Simulation summary

Crystal, Symmetry, Case, Method, Remark, Result, measured
rhombohedral PdCrO2, R-3m, -, revPBE+D3, in its own antiferromagnetic order, net magnetic moment μ 0.00 μ_B/atom, -
CsSmCdSe3, Cmcm, -, MS2, 4f levels left out, calculated minimum direct band gap 2.48 eV, "band gap = 2.47 eV (single crystal, (010) face)"
calcite-type FeBO3, R-3c, -, PBE0, -, atomic volume 8.9 Å³ per atom, volume = 8.95 Å³/atom (diffraction)
alpha-Cr, -, -, r²SCAN, -, cohesive energy (E_c) 3.49 eV per atom, cohesive energy = 95 kcal/mol (298 K)
orthorhombic Ba2SmInTe5, Cmc21, r2SCAN+rVV10 optimized structure, B3LYP, 4f levels left out, calculated minimum direct band gap 1.68 eV, -
A15-type V3Ge, -, -, PBE, -, net magnetic moment μ 0.00 μ_B/atom, -
xenotime YPO4, I41/amd, -, PBEsol, -, unit cell dimension c 6.001 angstrom, "a = 6.88, c = 6.019 Å (xenotime (zircon-type) tetragonal, 300 K, powder XRD)"
orthorhombic LiMgPO4, Pnma, -, HSEsol, "of the electrons alone, at long wavelengths", index of refraction 1.60; linear birefringence 0.0183, -
rutile NiF2, P42/mnm, -, revPBE+D3, D3 may have made this false, atomic volume 11.5 Å³ per atom, volume = 11.11 Å³/atom (diffraction)
Sm4GaSbS9, Aea2, -, r2SCAN+D4, -, atomic volume 22.7 Å³ per atom, "volume = 22.52 Å³/atom (293 K, diffraction)"
zinc-blende GaAs, F-43m, -, r2SCAN+D3, -, top Γ-point phonon frequency ν_max with the long-range dipole-dipole (LO-TO) correction 291 cm⁻¹; longitudinal-optical (LO) phonon frequency at the Brillouin zone center 291 cm⁻¹, "zone-centre LO phonon = 292 cm⁻¹ (300 K, Raman)"
X2-Y2SiO5, C2/c, -, LDA, -, static ε_r 11.7, "static permittivity = 10.39 (monoclinic, single crystal, along b, 296 K, multi-mode whispering gallery microwave resonator)"
rhombohedral AgAsSe2, R-3m, single point on the r2SCAN geometry, HSE06, -, calculated VBM–CBM gap 0.37 eV, "AgAsSe2 (rocksalt (B1), Fm-3m): band gap = 0.9 eV"
Na3VB6O13, P212121, -, HSE06, it relaxed far from the starting structure, ΔH_f -2.47 eV per atom, -
layered LiVO2, R-3m, -, vdW-DF-cx, -, lattice parameter along the a axis 2.824 angstrom; unit cell dimension c 14.800 angstrom, "a = 2.84, c = 14.7 Å (α-NaFeO2 type)"
rock-salt EuTe, Fm-3m, -, PBEsol, without LO-TO splitting, highest optical phonon frequency at Γ 123 cm⁻¹, "EuTe (Fm-3m): highest zone-centre phonon = 109.5 cm⁻¹ (film, 5 K, far-infrared transmission)"